Computed values

Compound; Symmetry; Theory; Average volume per atom [Å3/atom]; lab value
monoclinic TlTaO₃; C2/m; hybrid DFT (HSE06); 17.2; -
orthorhombic PtZr₂₃N₁₂; Pmm2; DFT (r2SCAN); 16.0; -
orthorhombic SmGaSb₂; C222₁; r2SCAN+rVV10; 25.8; volume = 25.77 Å³/atom (295 K, diffraction)
orthorhombic Bi₂I₄O₁₃; P2₁2₁2₁; r2SCAN+rVV10; 15.4; volume = 15.62 Å³/atom (163 K, diffraction)
orthorhombic Ni₅ZrO₄(BO₃)₂; Pmc2₁; r2SCAN+U; 9.9; -
BaCeO3; Pnma; hybrid DFT (HSE06); 16.9; volume = 17.02 Å³/atom (298 K, diffraction)
hexagonal CaCuBi; P6₃/mmc; DFT (r2SCAN); 24.8; -
Y6MoO12; R-3; hybrid DFT (HSE06); 13.4; -
triclinic Hf₁₅NbC₈N₈; P1; DFT (r2SCAN); 12.0; -
brownmillerite Sr2In2O5; Ima2; HSEsol; 15.1; volume = 15.46 Å³/atom (diffraction)
triclinic Ca₂ZrTiSi₂O₁₀; P1̄; r2SCAN+rVV10; 12.0; -
rhombohedral Ti₄C₃P; R3̄m; DFT (r2SCAN); 11.4; -
monoclinic ErMoO₄Cl; C2/m; DFT (r2SCAN); 16.8; -
triclinic SrNbO₄; P1̄; r2SCAN+rVV10; 15.3; -
tetragonal Li₂SnSiS₄; I4̄2m; DFT (PBEsol); 19.2; -
orthorhombic K₂MnF₈; Pnma; r2SCAN+rVV10; 12.9; -